With DFT-r2SCAN, we obtain for ScFe₆Be₆ (Immm) an atomic volume of 11 Å^3/atom.

Calculations on β-AgBiSe₂ with r2SCAN+rVV10 yield an atomic volume of 24 Å^3/atom. In the lab, it shows a volume of 24.77 Å³/atom (diffraction).

With DFT-r2SCAN, we obtain for LiPO₃ (Pbcm) an atomic volume of 12 Å^3/atom. When LiPO3 (P21/c) is measured, the volume is 11.91 Å³/atom (diffraction).

Calculations on MnO₂ (I4̄) with r2SCAN+U yield an atomic volume of 14 Å^3/atom. When MnO2 (P42/mnm) is measured, the volume is 9.24 Å³/atom (diffraction).